Calculated properties

| crystal | space group | system | theory | remark | volume per atom [A^3/atom] | lab value |
|---|---|---|---|---|---|---|
| Sb | No. 194 | - | DFT (LDA) | - | 27 | volume = 25.11 Å³/atom (diffraction) |
| RhPd4Zn5 | No. 123 | - | MACE-MPA-0 (machine-learned potential) | - | 14 | - |
| N | P-1 | at 3 GPa | r2SCAN+D3(BJ) | - | 15 | - |
| HfTi3S8 | C2/m | - | GFN1-xTB (tight binding) | - | 18 | - |
| V2Si | No. 139 | - | PET-OMat-S (machine-learned potential) | - | 13 | - |
| Li4Zn3 | No. 191 | - | DFT (PBEsol) | - | 15 | - |
| AgCuHgGeTe4 | C2 | C2 order | PET-OMat-S (machine-learned potential) | - | 32 | - |
| NiPt | No. 51 | - | DFT (r2SCAN) | - | 13 | - |
| Ta3Ga4 | No. 71 | - | BEEF-vdW | - | 17 | - |
| tetragonal scheelite BiVO4 | No. 88 | - | r2SCAN+SOC | - | 13 | BiVO4 (Pbcn): volume = 13.51 Å³/atom (diffraction) |
| Rh6PdPt | Cmmm | - | HSE03 | - | 14 | - |
| Y6In2N | No. 225 | - | MACE-MPA-0 (machine-learned potential) | - | 26 | - |
| Ir3CuAl4 | No. 123 | - | SevenNet-l3i5 (machine-learned potential) | doubtful: it relaxed to a cell whose proportions differ from the given one's by over 8% | 14 | - |
| VNb2Cr2N5 | No. 44 | - | MACE-MPA-0 (machine-learned potential) | - | 10 | - |
| GaAl2Sb3 | No. 186 | - | r2SCAN+D4 | - | 29 | - |
| D024 TiPt3 | P63/mmc | +1% biaxial strain in the (10-10) plane | DFT (r2SCAN) | - | 15 | unstrained TiPt3 (P-3m1): volume = 14.61 Å³/atom (diffraction) |